How well do first-principles methods describe L12 TaCo3?

Density. Calculations give 12.54 g/cm³ with DFT (r2SCAN), 12.87 g/cm³ with DFT (PBEsol), 12.84 g/cm³ with OFR2 and 12.36 g/cm³ with DFT (PBE). In the lab it is 12.25 g/cm³ (α, Cu3Au type, X-ray density, metastable phase, X-ray diffraction).

Volume. Calculations give 11.37 Å³/atom with HISS+SOC, 11.54 Å³/atom with DFT (PBEsol), 12.09 Å³/atom with CHGNet 0.3.0 (machine-learned potential), 11.54 Å³/atom with MS2, 11.49 Å³/atom with AM05, 11.57 Å³/atom with OFR2, 11.95 Å³/atom with optB88-vdW, 12.01 Å³/atom with DFT (PBE), 12.19 Å³/atom with MACE-MPA-0 (machine-learned potential), 11.96 Å³/atom with PW91, 11.28 Å³/atom with DFT (LDA), 11.68 Å³/atom with rMS-RPBEl, 11.53 Å³/atom with hybrid DFT (HSE06) and 11.75 Å³/atom with DFT (r2SCAN). In the lab it is 12.36 Å³/atom (diffraction).

Lattice constant a. Calculations give 3.601 Å with DFT (r2SCAN), 3.633 Å with DFT (PBE) and 3.588 Å with DFT (PBEsol). In the lab it is 3.647 Å (α, Cu3Au type, metastable phase, X-ray diffraction), 3.67 Å (diffraction) and 3.61 Å (α cP4).